DFT results

tetragonal AsNa [P4/mmm, tetragonal] | DFT (PBE) | near-Fermi-level density of states (DOS, window half-width ≈ 0.2 eV): 0.318 states/eV per atom | mean Fermi velocity ⟨vF⟩: 10.60 10⁵ m/s
Ti2Sn [P63/mmc], at 10 GPa | SCAN (remark: doubtful) | near-Fermi-level density of states (DOS, window half-width ≈ 0.2 eV): 0.374 states/eV per atom
tetragonal Ga4GeSn3 [I-42m, tetragonal] | DFT (LDA) (remark: doubtful) | near-Fermi-level density of states (DOS, window half-width ≈ 0.2 eV): 0.440 states/eV per atom
orthorhombic Cu3Se2 [Cmm2, orthorhombic] | revPBE | near-Fermi-level density of states (DOS, window half-width ≈ 0.2 eV): 0.845 states/eV per atom
cubic NaSb [F-43m, cubic] | r2SCAN+D4 | near-Fermi-level density of states (DOS, window half-width ≈ 0.2 eV): 1.993 states/eV per atom | mean Fermi velocity ⟨vF⟩: 3.000 10⁵ m/s
hexagonal MoO2S2W [P-6m2, hexagonal], 6 GPa | DFT (LDA) | near-Fermi-level density of states (DOS, window half-width ≈ 0.2 eV): 0.127 states/eV per atom
trigonal Mo2W [P-3m1, trigonal] | optB88-vdW | near-Fermi-level density of states (DOS, window half-width ≈ 0.2 eV): 0.591 states/eV per atom | mean Fermi velocity ⟨vF⟩: 7.371 10⁵ m/s
hexagonal Ir5La [P6/mmm, hexagonal] | MS2 | near-Fermi-level density of states (DOS, window half-width ≈ 0.2 eV): 1.246 states/eV per atom
tetragonal MnO6Pb2Ti [P4/mmm, tetragonal] | DFT (r2SCAN) | near-Fermi-level density of states (DOS, window half-width ≈ 0.2 eV): 0.091 states/eV per atom | spin polarization near the Fermi level: 71.06 % | maximum site-projected spin moment: 2.765 μ_B
Ru2Ni2Cu [C2/m] | DFT (PBEsol) | near-Fermi-level density of states (DOS, window half-width ≈ 0.2 eV): 1.158 states/eV per atom
Na4Au2CS [Amm2] | PBE+D3(BJ) (remark: doubtful) | near-Fermi-level density of states (DOS, window half-width ≈ 0.2 eV): 0.046 states/eV per atom
cubic As3In4N [P-43m, cubic] | DFT (PBEsol) | near-Fermi-level density of states (DOS, window half-width ≈ 0.2 eV): 0.110 states/eV per atom
cubic SrTl [Pm-3m, cubic] | DFT (LDA) | near-Fermi-level density of states (DOS, window half-width ≈ 0.2 eV): 0.547 states/eV per atom | mean Fermi velocity ⟨vF⟩: 7.726 10⁵ m/s
Au [Fm-3m] | DFT (PBEsol) | near-Fermi-level density of states (DOS, window half-width ≈ 0.2 eV): 0.284 states/eV per atom | mean Fermi velocity ⟨vF⟩: 13.34 10⁵ m/s | polycrystalline shear modulus in the Voigt-Reuss-Hill approximation: 25.08 GPa | Hill-averaged Young's modulus: 71.84 GPa | C11: 195.5 GPa | C12: 167.6 GPa; vs measured: shear modulus = 27.6 GPa, Young's modulus = 79 GPa (fcc), C11 = 192.44 GPa (single crystal, 296.5 K), C12 = 157 GPa (fcc)
rhombohedral As2PbRu [R3m, rhombohedral], 4 GPa | rSCAN | near-Fermi-level density of states (DOS, window half-width ≈ 0.2 eV): 0.689 states/eV per atom | mean Fermi velocity ⟨vF⟩: 4.254 10⁵ m/s
orthorhombic Al5Nb3 [Pmmm, orthorhombic], +1.5% (001) biaxial strain, out-of-plane dimension fixed | DFT (PBEsol) | near-Fermi-level density of states (DOS, window half-width ≈ 0.2 eV): 0.543 states/eV per atom | mean in-plane stress (negative in compression): 4.444 GPa
hexagonal MoReTe4 [P-6m2, hexagonal] | rev-vdW-DF2 | near-Fermi-level density of states (DOS, window half-width ≈ 0.2 eV): 0.645 states/eV per atom
trigonal SeTeZr [P3m1, trigonal], constrained to the PtSeTe lattice | LDA (VWN) (remark: doubtful: the average over energy may be far from the value at the Fermi level itself, and can even change the other way) | near-Fermi-level density of states (DOS, window half-width ≈ 0.2 eV): 0.345 states/eV per atom
rock-salt scandium nitride | AM05 | near-Fermi-level density of states (DOS, window half-width ≈ 0.2 eV): 0.030 states/eV per atom
tetragonal SbO2 (diantimony tetroxide) [P42/mnm, tetragonal], constrained to the BiO2 lattice | DFT (r2SCAN) | near-Fermi-level density of states (DOS, window half-width ≈ 0.2 eV): 0.335 states/eV per atom
cubic FeMn2Pt [F-43m, cubic] | rSCAN | near-Fermi-level density of states (DOS, window half-width ≈ 0.2 eV): 0.760 states/eV per atom | mean Fermi velocity ⟨vF⟩: 3.720 10⁵ m/s | spin polarization near the Fermi level: -63.61 % | maximum site-projected spin moment: 3.648 μ_B
monoclinic Bi2GaSbTe6 [Cm, monoclinic], (100) plane strained biaxially by -1.5% | r2SCAN+rVV10 (remark: doubtful) | near-Fermi-level density of states (DOS, window half-width ≈ 0.2 eV): 0.132 states/eV per atom
orthorhombic AgMo [Cmmm, orthorhombic], (100) plane strained biaxially by -2.4% | DFT (PBE) | near-Fermi-level density of states (DOS, window half-width ≈ 0.2 eV): 0.710 states/eV per atom | mean Fermi velocity ⟨vF⟩: 5.639 10⁵ m/s | mean in-plane stress (negative in compression): -0.845 GPa
B2 AuZn [Pm-3m, cubic], (001) plane strained biaxially by -1.2% | PBEsol+SOC | near-Fermi-level density of states (DOS, window half-width ≈ 0.2 eV): 0.236 states/eV per atom | mean Fermi velocity ⟨vF⟩: 14.88 10⁵ m/s